Cu2InGaO4 in P-3m1 | GW (G0W0 from PBE) | calculated band gap: 1.63 eV
CoNiCu in I4mm, uniaxial [110] strain of +1% | PBE | calculated band gap: 0.00 eV
2H-AgGaO2 in P63/mmc, -3.6% biaxial strain in the (0001) plane, other dimensions held | GW (G0W0 from PBE) | calculated band gap: 1.75 eV [experiment: unstrained AgGaO2 (R-3m): optical gap = 2.4 eV (powder, optical onset)]
AgCu4As3S4 in Pm, +1.5% equibiaxial strain in (001) | PBEsol | calculated band gap: 0.00 eV
TiV4Si3 in I4/mcm, +1.5% equibiaxial strain in (001) | LDA | calculated band gap: 0.00 eV
hexagonal BN, +1.2% equibiaxial strain in (0001) | rVV10 | calculated band gap: 3.45 eV [experiment: unstrained BN (hexagonal, P63/mmc): band gap = 5.9 eV (direct)]
TaNbO5 in Pm, +2% biaxial strain in (010), no Poisson relaxation | HSE06@PBE | calculated band gap: 3.84 eV
Sr2TiN2Br2 in I4/mmm | PBEsol | calculated band gap: 0.18 eV
polar orthorhombic ZrO2 | PBEsol | calculated band gap: 3.93 eV [experiment: ZrO2 (phase not stated): band gap = 5.8 eV (gate oxide)]
Sr2PbZrO6 in Fm-3m, at 7.5 GPa | SCAN | calculated band gap: 3.41 eV
Pb2MgF6 in P-3m1 | HSE06@PBE | calculated band gap: 5.84 eV
TaNb3C2N2 in Pmm2, -2.25% equibiaxial strain in (100) | TPSS | calculated band gap: 0.00 eV
L12-ordered PtFe3 | rVV10 | calculated band gap: 0.00 eV
MoN in P-6m2, same cell size and shape as TaN | BLYP | calculated band gap: 0.00 eV [experiment: unstrained MoN (P63mc): band gap = 0 eV (a metal, no gap)]
GeSi2N4 in I-42d | HSE06@PBE | calculated band gap: 4.58 eV
CdZn5O6 in P3m1, -1.5% biaxial strain in the (0001) plane | PBEsol (remark: doubtful: the gap is so narrow that the bands may be crossed or inverted) | calculated band gap: 0.09 eV